In2GaAlAs4 (Pm) by optB88-vdW -> volume 26.8 Å^3/atom
NaCl-type CeTe, +1.5% biaxial strain in the (001) plane by PBEsol -> volume 31.2 Å^3/atom [observed: unstrained CeTe (Fm-3m): volume = 31.95 Å³/atom (diffraction)]
TaV (Cmmm, No. 65) by PBEsol -> volume 15.5 Å^3/atom
SnTi3O8 (P3m1, No. 156) by PBE -> volume 25.9 Å^3/atom
W2CuAl5 (P4/mmm, No. 123) by SevenNet-l3i5 (machine-learned potential) -> volume 14.7 Å^3/atom
lonsdaleite-type Sn by PET-OMAD-S (machine-learned potential) -> volume 34.8 Å^3/atom [observed: Sn (I41/amd): volume = 27.06 Å³/atom (298 K, diffraction)]
ordered CdS0.5Te0.5 (P3m1, No. 156), +0.75% biaxial strain in the (0001) plane by Stillinger-Weber (force field) -> volume 29.4 Å^3/atom
ordered Hf0.5Zr0.5TiNbN3 (P3m1, No. 156), -1.2% biaxial strain in the (0001) plane by PBEsol -> volume 10.3 Å^3/atom
W3Mo2CrN6 (C2/m), +1.2% biaxial strain in the (001) plane by MACE-MPA-0 (machine-learned potential) -> volume 9.9 Å^3/atom
CdSnS2 (R3m, No. 160), +0.75% uniaxial strain along [1-100] by r2SCAN+rVV10 -> volume 27.1 Å^3/atom
LaPd2As2 (I4/mmm, No. 139), +1.5% biaxial strain in the (001) plane by PBEsol -> volume 19.2 Å^3/atom
CsTlH2 (R-3m, No. 166) by PBEsol -> volume 21.3 Å^3/atom